[DFT (PBEsol)] ZrAl3-type Pd3In, +2% (100) biaxial strain, out-of-plane dimension fixed (remark: without LO-TO splitting): highest phonon wavenumber at q = 0 (without LO–TO splitting) = 188 cm^-1
[DFT (PBEsol)] In5GaAs3PSb2 in P1, -1.2% biaxial strain in the (010) plane (remark: without LO-TO splitting): highest phonon wavenumber at q = 0 (without LO–TO splitting) = 307 cm^-1
[r2SCAN meta-GGA] ZnWN2 in P63mc (remark: without LO-TO splitting): highest phonon wavenumber at q = 0 (without LO–TO splitting) = 873 cm^-1
[PET-OMat-S+D3(BJ) (machine-learned potential)] Cd3Hg2S4Te in R3m, No. 160 (remark: without LO-TO splitting): highest phonon wavenumber at q = 0 (without LO–TO splitting) = 285 cm^-1
[HSE06 hybrid DFT] hcp Pt in P6_3/mmc, No. 194 (remark: without LO-TO splitting): highest phonon wavenumber at q = 0 (without LO–TO splitting) = 176 cm^-1
[HSE06 hybrid DFT] calcium silver magnesium silicide (CaAgMgSi2) in I-4m2, No. 119 (remark: without LO-TO splitting): highest phonon wavenumber at q = 0 (without LO–TO splitting) = 466 cm^-1
[DFT (PBEsol)] copper mercury aluminum telluride (CuHg2AlTe4) in I-4, No. 82 (remark: without LO-TO splitting): highest phonon wavenumber at q = 0 (without LO–TO splitting) = 306 cm^-1
[EAM (force field)] full-Heusler Co2FeAl, -3% (001) biaxial strain, out-of-plane dimension fixed (remark: without LO-TO splitting): highest phonon wavenumber at q = 0 (without LO–TO splitting) = 372 cm^-1
[HSE06 hybrid DFT] gold titanium arsenide (AuTi2As3) in P-4m2, No. 115 (remark: without LO-TO splitting): highest phonon wavenumber at q = 0 (without LO–TO splitting) = 259 cm^-1
[PET-OMat-S (machine-learned potential)] Mg2AgZn2Hg in C2/m, +2.25% biaxial strain in the (001) plane (remark: without LO-TO splitting): highest phonon wavenumber at q = 0 (without LO–TO splitting) = 231 cm^-1
[HSE06 hybrid DFT] rhombohedral Al4C3 in R-3m, No. 166 (remark: without LO-TO splitting): highest phonon wavenumber at q = 0 (without LO–TO splitting) = 890 cm^-1; vs observed: highest zone-centre phonon 864 cm⁻¹ (the highest of six Raman-active modes, at room temperature, by Raman spectroscopy, on a powder)
[r2SCAN meta-GGA] V5Zn in Cmmm (remark: without LO-TO splitting): highest phonon wavenumber at q = 0 (without LO–TO splitting) = 308 cm^-1
[HSE06 hybrid DFT] zirconium ruthenium silicide (ZrRu6Si4) in P-6m2, No. 187 (remark: without LO-TO splitting): highest phonon wavenumber at q = 0 (without LO–TO splitting) = 425 cm^-1
[DFT (PBEsol)] ScTaN2O in Pmc2_1, No. 26 (remark: without LO-TO splitting): highest phonon wavenumber at q = 0 (without LO–TO splitting) = 919 cm^-1
[HSE06 hybrid DFT] ordered Sn0.25Si0.75 in Imm2, No. 44, -1.6% [001] uniaxial strain (remark: without LO-TO splitting): highest phonon wavenumber at q = 0 (without LO–TO splitting) = 482 cm^-1
[GFN1-xTB (tight binding)] 2H-NbSe2, biaxially strained by +4.5% in the (0001) plane (remark: without LO-TO splitting): highest phonon wavenumber at q = 0 (without LO–TO splitting) = 230 cm^-1
[r2SCAN+D3(BJ)-ATM] Sr5CdO6 in C2/m (remark: without LO-TO splitting): highest phonon wavenumber at q = 0 (without LO–TO splitting) = 447 cm^-1
[DFT-LDA] L12 TaCo3 in Pm-3m, +2.4% biaxial strain in the (111) plane (remark: without LO-TO splitting): highest phonon wavenumber at q = 0 (without LO–TO splitting) = 270 cm^-1
[DFT (PBEsol)] TaV2C2 in R-3m, on the lattice of HfV2C2 (remark: without LO-TO splitting): highest phonon wavenumber at q = 0 (without LO–TO splitting) = 622 cm^-1
[GAM] CdHg3STe3 in Amm2, No. 38, biaxially strained by +1.6% in the (001) plane (remark: without LO-TO splitting): highest phonon wavenumber at q = 0 (without LO–TO splitting) = 175 cm^-1
[HSE06 hybrid DFT] spinel Ni2GeO4, at 12 gigapascals (remark: without LO-TO splitting): highest phonon wavenumber at q = 0 (without LO–TO splitting) = 824 cm^-1
[HSE06 hybrid DFT] intermetallic HfPtNiZn in F-43m, No. 216, +2% (111) biaxial strain, out-of-plane dimension fixed (remark: without LO-TO splitting): highest phonon wavenumber at q = 0 (without LO–TO splitting) = 161 cm^-1
[r2SCAN meta-GGA] AgCdBi in C2/m, on the lattice of AgZnBi (remark: without LO-TO splitting): highest phonon wavenumber at q = 0 (without LO–TO splitting) = 183 cm^-1
[DFT (PBEsol)] scandium silver chromium oxide (ScAgCr2O8) in I-4m2, No. 119 (remark: without LO-TO splitting): highest phonon wavenumber at q = 0 (without LO–TO splitting) = 897 cm^-1